Simulation summary

Ti3Co20B6 in Fm-3m by r2SCAN meta-GGA -> largest atomic moment 1.52 μB, magnetisation 0.96 T, size of the spin polarisation at Fermi level 24 %, lead of parallel spins over the best other order 62 meV per magnetic atom; vs observed: Ti3Co20B6 (phase not stated): saturation moment per atom = 0.469 μB (4.2 K, at 1.8 T)
RbNaSe in Pnma by r²SCAN+rVV10 -> density 3.54 g/cm³, cohesive energy 2.86 eV/atom
potassium chromium disulfide (KCrS$_{2}$) in Fd$\bar{3}$m by r2SCAN meta-GGA -> formation energy -1.2 eV/atom
rubidium tin bromide (RbSnBr$_{3}$) in Cmcm by r²SCAN+rVV10 -> net magnetic moment 0.0 μB/atom
TaTe$_{2}$Br$_{6}$ in C2/m by r2SCAN meta-GGA -> volume 40 Å³/atom; vs observed: TaTe2Br6 (P-1): volume = 32.77 Å³/atom (diffraction)
ErRh3Ir3Ge4 in P-6m2 by r2SCAN meta-GGA (remark: 4f levels left out) -> calculated band gap 0.0 eV
Ca$_{2}$Ag$_{11}$Al$_{6}$ in R$\bar{3}$m by r2SCAN meta-GGA -> volume 18 Å³/atom
NaCuNiF$_{6}$ in P$\bar{3}$1c by r²SCAN+U -> volume 11 Å³/atom
KAgO$_{2}$ in Cmcm by r2SCAN meta-GGA -> density 3.95 g/cm³, energy above competing phases 6 meV/atom
Lu$_{3}$AlO in Pm$\bar{3}$m by DFT (PBE) -> density 9.63 g/cm³, energy above competing phases 93 meV/atom, cohesive energy 5.07 eV/atom, states at Fermi level 0.69 per eV per atom
U$_{2}$Mo$_{3}$Si$_{4}$ in P2$_{1}$/c by DFT (PBEsol) -> net magnetic moment 0.3 μB/atom
Ni$_{3}$Fe$_{2}$TeO$_{9}$ in P6$_{3}$cm by r2SCAN meta-GGA -> density 6.08 g/cm³, energy above competing phases 59 meV/atom, cohesive energy 4.70 eV/atom
manganese dioxide (MnO$_{2}$) in Fd$\bar{3}$m by DFT (PBE) -> density 4.36 g/cm³, cohesive energy 5.01 eV/atom; vs observed: MnO2 (phase not stated): density = 5026 kg/m³, or 5.026 g/cm³ (298 K), cohesive energy = 1299.1 kJ/mol (298.15 K, atomisation enthalpy at 298 K)
Rb2Mg2AsP in P4mm by G0W0 with the Wannier-Mott model (from r²SCAN) -> energy of the lowest direct exciton by G0W0 and the Bethe-Salpeter equation 2.63 eV
TaWMo$_{2}$ in Fm$\bar{3}$m by DFT (PBE) -> volume 16 Å³/atom
Sc$_{2}$Fe in I4/mcm by DFT (PBE) -> density 4.27 g/cm³, energy above competing phases 59 meV/atom, cohesive energy 4.46 eV/atom, states at Fermi level 1.33 per eV per atom
Cs$_{2}$RbCuO$_{2}$ in P4$_{2}$/mnm by r²SCAN+rVV10 -> volume 26 Å³/atom
Y2Fe11Si6 in R-3m by r2SCAN meta-GGA -> net magnetic moment 0.0 μB/atom
Mn4Ni3Cu3Ge2 in P-6m2 by r2SCAN meta-GGA -> calculated band gap 0.0 eV
AgY$_{2}$PSe$_{2}$ in P$\bar{3}$m1 by r2SCAN meta-GGA -> net magnetic moment 0.0 μB/atom
K2NaSbS3 in Cmc21 by r2SCAN meta-GGA -> volume 30 Å³/atom
SrCoIn5 in P4/mmm by r2SCAN meta-GGA -> formation energy -0.2 eV/atom
KAgLu2Se4 in Imma by r2SCAN meta-GGA -> density 6.64 g/cm³, energy above competing phases 61 meV/atom, cohesive energy 4.42 eV/atom
Li$_{2}$FeSe$_{2}$ in Ibam by r²SCAN+rVV10 -> largest atomic moment 3.28 μB, magnetisation 0.00 T, lead of parallel spins over the best other order -31 meV per magnetic atom